Computed values

formula & space group & functional & remark & theoretical VBM–CBM gap [eV] & observed \\
\hline
Ca2MnO6V & P21/c & r²SCAN & - & 0.00 & - \\
Li5O6Re & C2/m & GGA-PBE & - & 2.29 & - \\
LiCo2Se2 & I4/mmm & r²SCAN & - & 0.00 & - \\
Cd3AsI3 & Cm & HSE & - & 1.71 & - \\
zirconia & C2/m & HSE & - & 6.04 & ZrO2 (phase not stated): band gap = 5.8 eV (indirect) \\
BaHg3Se4 & I222 & HSE & - & 1.74 & - \\
V4GeBC2 & P-6m2 & r²SCAN & - & 0.00 & - \\
alpha-sodium manganese dioxide & C2/m & r2SCAN+U+rVV10 & - & 2.13 & - \\
SrClF & I41md & HSE & - & 6.72 & - \\
Na2Se3Zr & C2/m & HSE & - & 2.08 & - \\
lutetium oxyfluoride & P4/nmm & r²SCAN & - & 5.05 & - \\
In2SnTm & P4/mmm & r²SCAN & 4f levels left out & 0.00 & - \\
NaMoS2 & C2/c & HSE & - & 2.43 & - \\
Cl6Cs2EuNa & Fm-3m & GGA-PBE & - & 0.00 & Cl6Cs2EuNa (Fm-3m): optical gap = 3.61 eV (nanostructure, UV-vis absorption) \\
Cs2PdBr4 & I4/mmm & r2SCAN+rVV10 & - & 1.68 & - \\
BC4KN4 & I41/a & HSE & - & 7.85 & - \\